{"formula": "Ga2Ni", "sg": "P4/mmm, tetragonal", "xc": "MACE-MPA-0 (machine-learned potential)", "remark": "without LO-TO splitting", "highest-frequency Γ mode without LO–TO splitting [cm^-1]": 255}
{"formula": "Ni2FeCa4C5", "sg": "C2/m, monoclinic", "case": "-1.5% (001) biaxial strain", "xc": "hybrid DFT (HSE06)", "remark": "not the ground state; doubtful: the run may have ended in a false, metastable or unconverged electronic or spin state", "mean atomic volume [Å³/atom]": 16.0}
{"formula": "Ni3Sb", "sg": "P63/mmc, hexagonal", "case": "at 10 GPa", "experiment": "Ni3Sb (Pmmn) at ambient pressure: volume 13.02 Å³/atom (diffraction)", "xc": "DFT (r2SCAN)", "mean atomic volume [Å³/atom]": 12.0}
{"formula": "NiPd4Co3", "sg": "Pmm2, orthorhombic", "xc": "DFT (PBEsol)", "net magnetic moment μ [Bohr magnetons per atom]": 0.99}
{"formula": "V2RbCsN4", "sg": "F-43m, cubic", "case": "-3.6% biaxial strain in (001), no Poisson relaxation", "xc": "HSE12", "calculated smallest valence-to-conduction band gap at the same k-point [eV]": 1.687}
{"formula": "Bi2S2Se", "sg": "Pnnm, orthorhombic", "xc": "DFT (PBEsol)", "unit-cell edge length a [Å]": 5.536, "lattice parameter b [Å]": 13.05, "c lattice constant [Å]": 4.069, "theoretical density [g/cm³]": 6.341, "average nearest-neighbour interatomic distance [Å]": 2.812}
{"formula": "Cu3AsS3Se", "sg": "Cm, monoclinic", "xc": "DFT (PBEsol)", "mean atomic volume [Å³/atom]": 18.5}
{"formula": "CuMgS2", "sg": "P3m1, trigonal", "xc": "DFT-LDA", "calculated electronic band gap [eV]": 0.00}
{"formula": "AlY3Te6", "sg": "R-3, rhombohedral", "case": "at 2 GPa", "xc": "LC-ωPBE", "calculated electronic band gap [eV]": 4.95}
{"formula": "Ru2Sc4Li", "sg": "R-3m, rhombohedral", "xc": "DFT (PBEsol)", "theoretical density [g/cm³]": 5.026, "average nearest-neighbour interatomic distance [Å]": 2.692, "unit-cell edge length a [Å]": 4.549, "c lattice constant [Å]": 21.51, "average of the 11 shortest interatomic distances from the Ru site [Å]": 2.862}
{"formula": "LiAuZn2Ge", "sg": "I4mm", "xc": "hybrid DFT (HSE06)", "formation energy [eV per atom]": -0.15}
{"formula": "CoTiSr4O8", "sg": "Cmmm, orthorhombic", "case": "at 4 GPa", "xc": "DFT (r2SCAN)", "mean atomic volume [Å³/atom]": 12.7}
{"formula": "Cs4CdZnPb2", "sg": "C2/m", "xc": "revM06", "calculated smallest valence-to-conduction band gap at the same k-point [eV]": 1.527}
{"formula": "L10 PtNi", "sg": "P4/mmm, tetragonal", "experiment": "Ni0.5Pt0.5 (alloy, Fm-3m): ordered moment 0.28 μB (for Ni, magnetic diffuse neutron scattering)", "xc": "DFT-LDA", "density of electronic states g(E) within roughly 0.2 eV on either side of the Fermi level [states/eV per atom]": 1.859, "Fermi-surface average of v_F [10⁵ m/s]": 2.898, "maximum local spin moment [μB]": 0.000, "spin polarisation of the electronic states near the Fermi level [%]": -22.88}
{"formula": "Ga3PAsSb", "sg": "P3m1, trigonal", "xc": "PET-OMAD-S+D3(BJ) (machine-learned potential)", "formation energy [eV per atom]": -0.19}
{"formula": "SnMoS2Te2", "sg": "P-3m1, trigonal", "xc": "BEEF-vdW", "remark": "doubtful", "density of electronic states g(E) within roughly 0.2 eV on either side of the Fermi level [states/eV per atom]": 0.651}